First-principles data

Calculations on rock-salt NY (Fm3̄m, no. 225) (+3% strain along [001], no Poisson relaxation) with optB88-vdW yield a theoretical lowest direct band-gap energy E_dir of 0.654 eV. When unstrained NY (Fm-3m) is measured, the smallest direct gap is 1.45 eV (powder, optical absorption edge). Calculations on monoclinic AsSb₃Se₄Te₂ (Pm, no. 6) with vdW-DF3-opt1 (remark: doubtful: the gap is so narrow that the bands may be crossed or inverted) yield a theoretical lowest direct band-gap energy E_dir of 0.187 eV. With HSEsol, we obtain for tetragonal AsCsMg (P4/nmm, no. 129) a theoretical lowest direct band-gap energy E_dir of 1.863 eV. With vdW-DF3-opt2, we obtain for Tl2Ga2S3Se (R3m) (remark: doubtful: the gap is so narrow that the bands may be crossed or inverted) a theoretical lowest direct band-gap energy E_dir of 0.160 eV. Calculations on hexagonal BP (P6̄m2, no. 187) (-3% strain along [11̄00], no Poisson relaxation) with LDA yield a theoretical lowest direct band-gap energy E_dir of 0.626 eV. When BP (F-43m) is measured, the smallest direct gap is 4.25 eV (film, photo- and electroreflectance). With HSE06, we obtain for orthorhombic ordered Ge₀.₂₅Si₀.₇₅O₂ (Cmmm, no. 65) a theoretical lowest direct band-gap energy E_dir of 6.152 eV. With evGW0@r2SCAN, we obtain for rhombohedral Cu₃NbS₃Se (R3m, no. 160) a theoretical lowest direct band-gap energy E_dir of 3.075 eV. With DD-r2SCANH, we obtain for rhombohedral MgO₆Sc₂Sn (R3, no. 146) (under 4 GPa pressure) a theoretical lowest direct band-gap energy E_dir of 6.927 eV. With HISS, we obtain for monoclinic BaO₃S (P2₁/m, no. 11) a theoretical lowest direct band-gap energy E_dir of 6.598 eV. Calculations on PNO (I212121) with BEEF-vdW yield a theoretical lowest direct band-gap energy E_dir of 5.687 eV. With r2SCAN0, we obtain for rhombohedral AcF₆Sc (R3̄m, no. 166) (under 8 GPa pressure) a theoretical lowest direct band-gap energy E_dir of 10.31 eV. With B1WC, we obtain for orthorhombic ordered AlP₀.₇₅Sb₀.₂₅ (Amm2, no. 38) a theoretical lowest direct band-gap energy E_dir of 1.233 eV. With HSE06, we obtain for stannite Cu₂GeS₄Zn (+2.4% strain along [001], no Poisson relaxation) a theoretical lowest direct band-gap energy E_dir of 1.638 eV, an E_strained − E_unstrained of 3.452 meV per atom and an axial stress under uniaxial loading (tensile positive) of 2.407 GPa. In experiments on unstrained Cu2GeS4Zn (stannite, I-42m), the band gap is 2.25 eV (300 K, direct). Calculations on orthorhombic InS₃Sb (Cmc2₁, no. 36) with HSE06+D3(BJ) yield a theoretical lowest direct band-gap energy E_dir of 1.757 eV and an orientationally averaged effective hole mass (harmonic average) of 0.490 m₀. With DD-RSH-CAM, we obtain for rock-salt OZn (under uniaxial strain of +0.75% in the [001] direction) a theoretical lowest direct band-gap energy E_dir of 4.565 eV. Experimentally, unstrained OZn (P63mc) has a band gap of 3.37 eV (300 K). Calculations on tetragonal Ca₂F₂Te (I4/mmm, no. 139) with HSE06 yield a theoretical lowest direct band-gap energy E_dir of 3.387 eV.